Simulation summary

PET-OMAD-S (machine-learned potential) predicts that ordered Rb0.75Li0.25I (Pm-3m) has a bulk modulus K of 12 GPa. DFT (PBE) predicts that TiN has an average volume per atom of 9.6 Å³/atom. Experimentally, it has a volume of 9.49 Å³/atom (diffraction). MS2 predicts that Li3Sb (Fm-3m) (+1.6% biaxial strain in the (001) plane, other dimensions held) has an electron effective mass of 0.36 mₑ. PBE+SOC predicts that AlSb ((001) biaxial strain, ε = +3%) has an energy difference ΔE with respect to the unstrained lattice of 12.44 meV per atom and an average of the two in-plane principal stresses (tension taken as positive) of 2.141 GPa. r2SCAN meta-GGA gives hexagonal TaB2 a mean density of states in a window of roughly ±0.2 eV centred on EF of 0.333 states/eV per atom, a mean Fermi velocity ⟨vF⟩ of 8.967 10⁵ m/s, a direction-averaged Drude plasma frequency of 9.327 eV, an intraband plasma frequency ωp (E ∥ ab) of 9.197 eV, a c-axis Drude plasma frequency of 9.583 eV and a ρ × λ (directional average) of 5.759 10⁻¹⁶ Ω m². DFT (PBE) gives Hf2CP (P-3m1) a bulk modulus K of 181 GPa. DFT (PBEsol) predicts that antifluorite Li2O (5 GPa) has a Hill-averaged shear modulus GH of 81.03 GPa, a modulus of elasticity (Hill average) of 192.8 GPa, an elastic tensor component C11 of 234.7 GPa, an elastic tensor component C12 of 37.82 GPa and an elastic tensor component C44 of 71.11 GPa. Measurements on Li2O (Fm-3m) at ambient pressure find a Young's modulus of 140 GPa (ceramic), a C11 of 216 GPa, a C12 of 21.5 GPa (300 K, inelastic neutron scattering) and a C44 of 59 GPa (300 K, inelastic neutron scattering). DFT (PBEsol) predicts that ordered Mg0.5Cd0.5Ag (Fm-3m) has an elastic tensor component C44 of 58.96 GPa and a Poisson's ratio (Voigt–Reuss–Hill average) of 0.369. DFT (PBEsol) predicts that BeZnSe2 (R3m) ((0001) biaxial strain, ε = +1.5%) (remark: without LO-TO splitting) has a highest Γ-point phonon frequency of 511 1/cm. DFT-LDA gives AlB2P2As (I-4m2) a computed energy band gap of 0.42 eV. DFT (PBEsol) gives rutile-type OsO2 ((001) biaxial strain, ε = +2%) an average volume per atom of 10.8 Å³/atom. When unstrained OsO2 (P42/mnm) is measured, the volume is 10.75 Å³/atom (diffraction). DFT (PBEsol) gives TiWAl2 (P4/mmm) (remark: without LO-TO splitting) a highest Γ-point phonon frequency of 314 1/cm.